DFT results

Compound  Symmetry  System  measured  Theory  Volume [A^3/atom]
Ti2WRe5  #166  -  -  r2SCAN  14.9
LiAu5Si  #123  -  -  r2SCAN  17.0
BiInS2  #62  NM calculation  -  r²SCAN+rVV10  26.9
Ni3MnO6  #146  -  -  r²SCANh  9.1
InGaGeAs2  Imm2  -  -  r²SCAN+rVV10  24.7
FeV3O8  #1  -  -  r²SCAN+U  10.1
PdHg  P63/mmc  -  PdHg (P4/mmm): volume = 16.95 Å³/atom (diffraction)  r2SCAN  18.3
LaYZnGaGeAsO2  #160  -  -  r²SCAN+rVV10  18.5
CaGe2As2  #166  -  -  HSE06+D3  21.2
magnesium cobaltite (MgCo2O4)  #63  -  -  r2SCAN  8.5
Cu3TiTa3O11  #20  -  -  r2SCAN  11.5
CsErO2  Pbca  -  -  r²SCAN+rVV10  22.3